DFT results

compound	symmetry	theory	remark	volume [Å³/atom]	measured
TiTa	P4/nmm, no. 129	EAM (force field)	-	18	-
ordered Mo2.5W0.5FeS4	P1, no. 1	r²SCAN	-	17	-
InGaAl2S6	R3	LDA	-	18	-
Ti3S4Te2	C2/m, no. 12	r2SCAN+D3(BJ)	-	23	-
YCrO3	Pnma	r²SCAN	not the ground state	11	-
Y3Sn7	Cmmm, no. 65	PBEsol	-	25	-
ordered Mg0.25Hg0.25Zn0.5Se0.5S0.5	Cm, no. 8	SevenNet-l3i5 (machine-learned potential)	-	24	-
VRh	P2/m, no. 10	PBEsol	-	13	VRh (P4/mmm): volume 13.58 Å³/atom (diffraction)
Th2N2S	P-3m1, no. 164	PBEsol	-	19	-
FeRuCo4Ga8	P4/mmm, no. 123	r²SCAN	doubtful	13	-
ZrSe3	P21/m, no. 11	HSE06+D3	-	24	volume 23.89 Å³/atom (diffraction)
ordered Ba1.5Sr0.5CuAsO	Pm, no. 6	HSE06	-	24	-